DFT results

## Bi3CdGe3As5O24 [P3]
HSE06 results
magnetization M: 0.00 Bohr magnetons per atom

## KHg2 [Imma]
r²SCAN results
magnetization M: 0.00 Bohr magnetons per atom

## tetragonal WOF2 [I4/m, no. 87]
r2SCAN+U results
magnetization M: 0.00 Bohr magnetons per atom

## cubic LaMn7O12 [Im-3, no. 204]
r²SCAN results
magnetization M: 1.40 Bohr magnetons per atom
experiment: LaMn7O12 (C2/m): net moment = 0.2 μB/atom (a remanent moment, at a low temperature, by magnetisation measurements, on a polycrystal)